Simulation summary

[DFT (PBEsol)] ZnZr4Sc (space group Cmmm), in the unit cell of ScZr4Mg: lowest optical phonon at the zone centre (negative if imaginary) = 51.59 cm⁻¹
[DFT (PBEsol)] Zr3N2 (space group R3m) (remark: doubtful: two programs disagree under PBEsol): formation energy = -1.51 eV/atom
[DFT (PBEsol)] ZnNiRhCa2 (space group Imm2), at a pressure of 3 GPa: volume = 18.3 Å³/atom
[DFT (r2SCAN)] Sc2GeSb (space group R-3m): formation energy = -0.88 eV/atom
[DFT (PBEsol)] RuFeB2 (space group Imm2): volume = 9.2 Å³/atom
[HISS] Al3Ag2Sr (space group P6/mmm): bulk modulus = 72 GPa
[BLYP] W2SrBa2O9 (space group R-3m), +3.38% [1-100]/[0001] shear strain: computed band gap = 2.45 eV
[DFT (r2SCAN)] delafossite AgAlO2 (space group R-3m): volume = 11.0 Å³/atom [measured: AgAlO2 (P63/mmc): volume = 11.09 Å³/atom (diffraction)]
[vdW-DF2] MnP-type PtGe (space group Pnma), +1.5% biaxial strain in the (100) plane: density of states within about 0.2 eV of the Fermi level = 0.413 states/eV per atom, energy relative to the unstrained cell = 2.467 meV/atom, mean in-plane stress, positive in tension = 1.191 GPa
[PET-OMat-S (machine-learned potential)] BaSrRh2Co2As4 (space group C222): volume = 20.3 Å³/atom
[DFT (PBEsol)] B4PAsSb2 (space group Amm2): formation energy = 0.17 eV/atom
[r²SCAN+D3(BJ)] LaBr2I (space group R-3m) (remark: without LO-TO splitting): highest zone-center phonon = 175 cm-1
[hybrid DFT (HSE06)] TaTe4 (space group P4/mcc), +0.8% uniaxial strain parallel to [001]: energy relative to the unstrained cell = 0.535 meV/atom, uniaxial stress, positive in tension = 0.763 GPa
[DFT (r2SCAN)] Sn2CGe (space group I-42d): density = 6.196 g/cm³, mean distance to the nearest neighbour = 2.331 Å, lattice constant a = 5.621 Å, lattice constant c = 10.93 Å, mean distance from the Sn site to its 2 nearest neighbours = 2.236 Å
[SevenNet-l3i5 (machine-learned potential)] PdSrF6 (space group Fm-3m): bulk modulus = 50 GPa
[HSE06+D3] HP1-SiS2 (space group P21/c), at a pressure of 8 GPa: lowest optical phonon at the zone centre (negative if imaginary) = 102.9 cm⁻¹
[PBEsol+D3(BJ)] CdSb2 (space group Pna21): computed band gap = 0.56 eV
[DFT (PBEsol)] Mn3Nb2Ti (space group P4/mmm), +0.5% uniaxial strain parallel to [100]: volume = 13.5 Å³/atom
[DFT (PBEsol)] CuLaMgP2 (space group P3m1), -1.6% biaxial strain parallel to (11-20) (remark: doubtful): mean electronic relative permittivity = 14.60, long-wavelength refractive index (mean over directions) = 3.821
[DFT (PBEsol)] Zn3CdGeO6 (space group R3m): lowest optical phonon at the zone centre (negative if imaginary) = 38.90 cm⁻¹
[vdW-DF-cx] Ge2C (space group I-4m2): volume = 15.6 Å³/atom
[LAK] Al2CuNiRu (space group I4mm), +2.4% uniaxial strain parallel to [110]: density of states within about 0.2 eV of the Fermi level = 0.431 states/eV per atom
[DFT (PBEsol)] VSiGe (space group P3212): density of states within about 0.4 eV of the Fermi level = 0.495 states/eV per atom, highest zone-centre vibration of the computed cell = 364.4 cm⁻¹, energy of mixing from VGe2 and VSi2 in the P6222 structure = 30.92 meV/atom
[SOGGA] GaCd2Ag (space group R3m): density of states within about 0.2 eV of the Fermi level = 0.293 states/eV per atom, mean Fermi velocity = 9.882 10⁵ m/s
[GFN1-xTB (tight binding)] InGa5P5Sb (space group P3m1): elastic constant C44 = 26.03 GPa, Poisson's ratio (Hill average) = 0.299, Vickers hardness (empirical estimate) = 4.842 GPa, longitudinal speed of sound in a polycrystal = 5.091 km/s, transverse speed of sound in a polycrystal = 2.728 km/s, elastic Debye temperature = 315.5 K
[PET-OMAD-S (machine-learned potential)] LiNbO3-type MgTiO3 (space group R3c), -0.5% uniaxial strain along [0001]: mean lattice thermal conductivity at 300 K = 11.15 W/(m K), lattice thermal conductivity across the c axis at 300 K = 11.25 W/(m K), lattice thermal conductivity along the c axis at 300 K = 10.95 W/(m K), mean lattice thermal conductivity at 300 K with a single isotope of each element = 11.26 W/(m K) [measured: unstrained MgTiO3 (R-3): thermal conductivity = 6.7 W/(m K) (ceramic, 298 K, 1.7% porosity), thermal conductivity = 7.53 W/(m K) (commercial dielectric ceramic grade)]
[PET-OMat-S (machine-learned potential)] Ir4Ti3HfY2 (space group C222): formation energy = -0.83 eV/atom
[DFT (PBEsol)] Rh3NiMg8 (space group C2/m): volume = 16.8 Å³/atom
[DFT (PBEsol)] Si2GeS6 (space group Fdd2): static dielectric constant = 6.7
[DFT (r2SCAN)] WCa2S5 (space group C2): mean distance from the S site to its first shell of neighbours = 2.312 Å
[DFT (r2SCAN)] Ga2InN3 (space group P3m1): volume = 12.8 Å³/atom
[PET-OMAD-S (machine-learned potential)] MgGeP2 (space group I-42d) (remark: without LO-TO splitting): highest zone-center phonon = 374 cm-1